Computed values

hexagonal SrAg$_3$Ga$_2$ (space group #191) by rMS-RPBEl -> density of states within about 0.2 eV of the Fermi level 0.465 states/eV per atom
hexagonal MnCoGe (space group #194) by PBEsol+SOC -> density of states within about 0.2 eV of the Fermi level 0.792 states/eV per atom, largest spin moment on one atom 2.493 μB, largest orbital moment on one atom, in size 0.021 μB; vs measured: ordered moment = 2.4 μB (hexagonal Ni2In-type, for Mn, NMR)
hexagonal tantalum nitride (space group #186) by r²SCAN -> density of states within about 0.2 eV of the Fermi level 0.186 states/eV per atom, energy relative to the WC type structure 421.7 meV/atom
monoclinic Ti$_3$Te$_4$ (space group #12), at 3 GPa by HSE -> density of states within about 0.2 eV of the Fermi level 0.308 states/eV per atom